{"formula": "Ag₂ZnSiO₄", "sg": "Pc, monoclinic", "xc": "MACE-MPA-0+D3(BJ) (machine-learned potential)", "volume [Å³ per atom]": 13, "experiment": "volume 12.98 Å³/atom (diffraction)"}
{"formula": "AuAg₃ intermetallic", "sg": "R-3m, rhombohedral", "case": "(11-20) surface, 7.2 Å film", "xc": "PBEsol", "mean nearest-neighbor separation [Å]": 2.792, "film thickness t from the outermost nuclear positions [Å]": 5.617, "shortest interatomic distance [Å]": 2.760}
{"formula": "In₄AlP₄As(11-20) slab", "sg": "R3m, rhombohedral", "case": "8.3 Å film", "xc": "PBEsol", "valence band maximum below the vacuum level [eV]": 5.3}
{"formula": "SnGe₂SeTe₂(0 1 0) slab", "sg": "Cm, monoclinic", "case": "4.2 Å film", "xc": "r2SCAN", "valence band maximum below the vacuum level [eV]": 4.6}